r2SCAN+rVV10 predicts that Tl4P2O7 [P-3m1] has a formation energy per atom of -1.82 eV/atom. r2SCAN+rVV10 predicts that SnP2S6 [R3] has a formation energy per atom of -0.37 eV/atom. HSE06 hybrid DFT predicts that AlVO4 [Cmcm] has a formation energy per atom of -2.69 eV/atom. r2SCAN+rVV10 gives K6OTe2 [Fm-3m] a formation energy per atom of -1.22 eV/atom. r2SCAN meta-GGA gives CuPt4CoFe2 [P4mm] a formation energy per atom of -0.26 eV/atom. r2SCAN+U predicts that Ni2La2O5 [C2/c] has a formation energy per atom of -2.55 eV/atom. HSE06 hybrid DFT predicts that Mo8Zr7MnO32 [P1] has a formation energy per atom of -2.56 eV/atom. r2SCAN meta-GGA gives Cu2Rh3Sb [P-3m1] a formation energy per atom of -0.21 eV/atom. r2SCAN meta-GGA gives Li18AuTa17O36 [P3m1] a formation energy per atom of -2.50 eV/atom. r2SCAN+rVV10 predicts that La4SbTe3 [I4/mmm] has a formation energy per atom of -1.79 eV/atom. r2SCAN+rVV10 gives Cu2GaTe3 [Imm2] a formation energy per atom of -0.24 eV/atom. When AgInTe2 (I-42d) is measured, the formation enthalpy is -115 kJ/mol (at 298 K, by electromotive force measurements). r2SCAN+rVV10 gives silver indium telluride [P-4m2] a formation energy per atom of -0.32 eV/atom. r2SCAN+rVV10 gives Ba3Si2As4 [C2/c] a formation energy per atom of -1.00 eV/atom. r2SCAN+rVV10 predicts that cobalt arsenic sulfide [Pca2_1] has a formation energy per atom of -0.52 eV/atom. HSE06 hybrid DFT predicts that Hf3Ca2O8 [C2/m] has a formation energy per atom of -3.46 eV/atom. r2SCAN+rVV10 gives InBi3Te6 [R3m] a formation energy per atom of -0.29 eV/atom. r2SCAN+rVV10 predicts that SbAsSe3 [P21/c] has a formation energy per atom of -0.19 eV/atom. r2SCAN+rVV10 gives SnIn2I8 [C2/m] a formation energy per atom of -0.56 eV/atom. HSE06+D3 gives ordered Hg0.5Cd0.5Te [R3m] a formation energy per atom of -0.33 eV/atom. r2SCAN meta-GGA predicts that SnCu2Dy2 [P4/mbm] has a formation energy per atom of -0.52 eV/atom. vdW-DF3-opt2 predicts that DyHO [R-3m] has a formation energy per atom of -2.43 eV/atom. r2SCAN meta-GGA gives pyrochlore lutetium titanate [Fd-3m] a formation energy per atom of -3.60 eV/atom. r2SCAN meta-GGA gives Ca8Nb7O32As [P1] a formation energy per atom of -2.75 eV/atom. Experiment gives LiAlO2 (P41212) a formation enthalpy of -1190 kJ/mol, or -3.08 eV/atom (298 K, Kubaschewski's thermochemical tables). r2SCAN meta-GGA predicts that layered alpha-lithium aluminum oxide has a formation energy per atom of -2.98 eV/atom. r2SCAN meta-GGA predicts that FeLaGeH [P4/nmm] has a formation energy per atom of -0.61 eV/atom. r2SCAN+rVV10 predicts that La3Si2O [P-1] has a formation energy per atom of -1.54 eV/atom. r2SCAN+D4 predicts that NbTeSe [P2_1/m] has a formation energy per atom of -0.74 eV/atom. r2SCAN meta-GGA gives Sc5Te2 [P-1] (no spin) a formation energy per atom of -0.68 eV/atom. r2SCAN meta-GGA gives ZnTa2B [P6_3/mmc] a formation energy per atom of -0.30 eV/atom. r2SCAN meta-GGA predicts that Hf6ON [R-3] has a formation energy per atom of -1.25 eV/atom. r2SCAN meta-GGA gives AlCuTi [Amm2] a formation energy per atom of -0.37 eV/atom. In experiments on InTiNi2 (Fm-3m), the formation enthalpy is -114 kJ/mol (298 K, direct reaction calorimetry). r2SCAN meta-GGA predicts that L21 InTiNi2 has a formation energy per atom of -0.37 eV/atom.